DFT results

cotunnite (lead chloride) (Pnma) | r2SCAN+rVV10 shifted to the HSE06 gap | onset of direct absorption at 1 per μm 4.97 eV | calculated onset above band gap 0.16 eV | onset of direct absorption at 10 per μm 5.07 eV | direct absorption at 589 nm 0.00 per μm | efficiency of an ideal solar cell 0.5 μm thick by direct absorption 0.0 %
TlUH2Cl8 (P-1) | r2SCAN+rVV10 shifted to the HSE06 gap | onset of direct absorption at 1 per μm 4.45 eV | calculated onset above band gap 1.02 eV | onset of direct absorption at 10 per μm 4.66 eV | direct absorption at 589 nm 0.00 per μm | efficiency of an ideal solar cell 0.5 μm thick by direct absorption 0.1 %
Pt3Cu2Ga (Cmmm) | r2SCAN meta-GGA | field gradient Vzz (Ga) -3.41 ×10²¹ V/m² | field gradient's asymmetry (Ga) 0.62 | quadrupole coupling size (Ga) 14.1 MHz | highest NQR line (Ga) 7.48 MHz
MnTiS3 (R-3) | r2SCAN meta-GGA | magnetic moment 0.00 μB per atom
SnTe2 (Pbca) | r2SCAN+rVV10 | colour CIELAB (L*) 69 | colour CIELAB (a*) 2 | colour CIELAB (b*) -4 | colour CIELAB (C*) 5
SrCoAl2 (Cmcm) | r2SCAN meta-GGA | nearest neighbours (Co–Al) 2.47 Å | nearest neighbours (Sr–Co) 3.04 Å
Ba5HfN4F2 (Amm2) | r2SCAN meta-GGA | elastic constant (C11) 93.8 GPa | elastic constant (C12) 46.0 GPa | elastic constant (C13) 37.8 GPa | elastic constant (C22) 78.8 GPa | elastic constant (C23) 40.4 GPa | elastic constant (C33) 118 GPa
ordered Ba0.5Sr0.5WO4 (I-4m2) | r2SCAN meta-GGA | electron density of states mass 1.1 m_e | effective density of conduction states at 300 K 2.9e+19 per cm³ | distance to the next conduction band 0.46 eV | hole mass 3.8 m_e | hole density of states mass 14 m_e | effective density of valence states at 300 K 1.3e+21 per cm³
Li4MnNbW2O12 (P1) | r2SCAN+U | largest spin moment within a sphere 3.33 μB
K2Cr2GeS6 (C2/m) | r2SCAN meta-GGA | distance to the next valence band of its spin 0.00 eV
MgRu2B2 (P4/mbm) | r2SCAN meta-GGA | interband ε2 (0.5 eV) 12 | interband ε2 (0.75 eV) 20 | interband ε2 (1 eV) 58 | interband ε2 (1.25 eV) 31 | interband ε2 (1.5 eV) 24 | interband ε2 (2 eV) 19
delafossite copper gallium oxide | r2SCAN meta-GGA | shear modulus 65.9 GPa | Young's modulus 176 GPa | Poisson ratio 0.33 | density 6.30 g/cm³ | hydrostatic bulk modulus 166 GPa | universal anisotropy index 2.4; vs experimental value: density 6.034 g/cm³ (X-ray), bulk modulus 202 GPa (delafossite, powder)
Fe3Co4 (R-3m) | r2SCAN meta-GGA | shear modulus 118 GPa | Young's modulus 296 GPa | Poisson ratio 0.25 | density 8.44 g/cm³ | hydrostatic bulk modulus 200 GPa | universal anisotropy index 0.51
Mg4IrPd3 (P4/mmm) | r2SCAN meta-GGA | elastic constant (C11) 145 GPa | elastic constant (C12) 115 GPa | elastic constant (C13) 85.9 GPa | elastic constant (C33) 182 GPa | elastic constant (C44) 67.2 GPa | elastic constant (C66) 77.2 GPa
Na3Sr3Bi2Sb (P-62m) | HSE06 hybrid DFT | calculated band gap 1.14 eV
Ca3Au2In3 (P-62m) | r2SCAN meta-GGA | elastic constant (C11) 83.2 GPa | elastic constant (C12) 42.6 GPa | elastic constant (C13) 38.5 GPa | elastic constant (C33) 55.8 GPa | elastic constant (C44) 32.4 GPa
YRhPdZn (F-43m) | r2SCAN meta-GGA (remark: elastically unstable) | elastic constant (C11) 93.0 GPa | elastic constant (C12) 145 GPa | elastic constant (C44) 38.7 GPa
LiAc2RhO6 (C2/m) | r2SCAN meta-GGA | mean Bader basin volume (Li) 2.7 Å³ | mean Bader basin volume (Rh) 9.6 Å³ | mean Bader basin volume (Ac) 20.0 Å³ | mean Bader basin volume (O) 12.1 Å³
CuCoV2O7 (P1) | r2SCAN+U | elastic constant (C11) 181 GPa | elastic constant (C12) 91.1 GPa | elastic constant (C13) 88.1 GPa | elastic constant (C22) 160 GPa | elastic constant (C23) 67.4 GPa | elastic constant (C33) 164 GPa
Mn5Si3-type pentatitanium trisilicide | r2SCAN meta-GGA | states at the Fermi level per eV per atom of its element (Ti 3d) 0.70 | states at the Fermi level per eV per atom of its element (Si 3p) 0.052
Ba2SrAg3O6 (P4/mmm) | r2SCAN meta-GGA | reflectance (450 nm) 12 % | reflectance (550 nm) 11 % | reflectance (633 nm) 21 % | reflectance (650 nm) 24 %
La8Ir3PdTe4 (R-3m) | r2SCAN+rVV10 | reflectance (450 nm) 43 % | reflectance (550 nm) 35 % | reflectance (633 nm) 32 % | reflectance (650 nm) 30 %
Sr2CuRhO6 (I4/m) | r2SCAN meta-GGA | magnetisation 0.39 T | spin polarisation at Fermi level -100 %
Ag4Zn (I4/m) | r2SCAN meta-GGA | reflectance (450 nm) 66 % | reflectance (550 nm) 94 % | reflectance (633 nm) 96 % | reflectance (650 nm) 96 %
SrMo2O5(SeO3)2 (P-1) | r2SCAN+rVV10 | elastic constant (C44) 38.6 GPa | elastic constant (C55) 23.2 GPa | elastic constant (C66) 25.6 GPa | elastic constant (C14) 4.8 GPa | elastic constant (C15) 10.1 GPa | elastic constant (C16) 10.7 GPa
CaAuIn4 (Cmcm) | r2SCAN meta-GGA | field gradient Vzz (Ca) 1.92 ×10²¹ V/m² | field gradient's asymmetry (Ca) 0.36 | quadrupole coupling size (Ca) 1.89 MHz | highest NQR line (Ca) 0.400 MHz
Y2Ni9Al (Cmmm) | r2SCAN meta-GGA | site moments (Y) -0.04 μB
Sc6PdPt5 (Cmmm) | r2SCAN meta-GGA | mean Bader basin volume (Sc) 10.2 Å³ | mean Bader basin volume (Pd) 22.5 Å³ | mean Bader basin volume (Pt) 25.8 Å³
HfHSBr (R3m) | r2SCAN+rVV10 | nearest neighbours (Hf–H) 2.03 Å | nearest neighbours (Hf–S) 2.55 Å | nearest neighbours (H–Br) 2.71 Å
NiIrZnIn (F-43m) | r2SCAN meta-GGA | interband ε2 (0.5 eV) 37 | interband ε2 (0.75 eV) 30 | interband ε2 (1 eV) 20 | interband ε2 (1.25 eV) 18 | interband ε2 (1.5 eV) 18 | interband ε2 (2 eV) 16
Ge2TeS2 (Cc) | r2SCAN+rVV10 | elastic constant (C46) -0.8 GPa
baddeleyite-type niobium oxynitride | HSE06 hybrid DFT | calculated least direct gap 2.88 eV | calculated band gap with spin-orbit coupling 2.76 eV; vs experimental value: NbON (P21/c): optical gap 2.1 eV (at an unstated temperature, on a film), band gap 2.1 eV (film)